DFT results

r2SCAN meta-GGA gives cubic Y12Pd6In (Im-3) an atomic volume of 26.1 Å^3/atom.
r2SCAN meta-GGA gives cubic TaW7 (Im-3m) an atomic volume of 16.1 Å^3/atom.
r2SCAN meta-GGA predicts that orthorhombic Zr2NiAu (Amm2) has an atomic volume of 18.6 Å^3/atom.
r2SCAN meta-GGA gives tetragonal MgZr3Mn2 (P4/mmm) an atomic volume of 20.4 Å^3/atom.
r2SCAN+rVV10 predicts that CaY2Te4 (Cmcm) has an atomic volume of 33.0 Å^3/atom.
r2SCAN+U gives orthorhombic Ho2CuB8O16 (Pbam) an atomic volume of 9.7 Å^3/atom. Measurements on it find a volume of 9.81 Å³/atom (diffraction).
r2SCAN meta-GGA predicts that CaCu2 (C2/m) has an atomic volume of 19.2 Å^3/atom.
r2SCAN+U gives tetragonal RbBaUO4 (I4mm) an atomic volume of 18.8 Å^3/atom.